crystal; space group; system; experiment; theory; result
ScGaCu2S4; I-42m, tetragonal; -; -; MACE-MPA-0 (machine-learned potential); bulk modulus K 70 GPa
ordered La2GaSi0.5Ge2.5; C2, monoclinic; -; -; HSE06 hybrid DFT; average DOS within approximately ±0.4 eV of the Fermi level 0.330 states/eV per atom
barium hexafluorostannate; Fm-3m, cubic; -; -; GGA-PBEsol; volume per atom 23.4 Å3/atom
M'-gadolinium orthotantalate; -; (001) biaxial strain, ε = -1%; unstrained GdTaO4 (C2/c): saturation moment per atom = 1.147 μB (powder, saturating magnetisation at 2 K and 9 T); GGA-PBEsol; magnetization M 1.17 μB per atom
Mo2TiTa3; P4/mmm, tetragonal; -; -; HSE06 hybrid DFT; E_f -0.11 eV/atom
Ru2MnTi; P4/mmm, tetragonal; -; -; HSE06 hybrid DFT; magnetization M 0.85 μB per atom
W3HfTa2; Cmmm, orthorhombic; same cell size and shape as Ta2NbW3; -; GGA-PBEsol; "e-ph coupling constant 0.841; electron mean free path (EMFP) at 300 K 6.246 nm"
rhombohedral perovskite AlBiO3; -; -; -; r2SCAN meta-GGA; bulk modulus K 139 GPa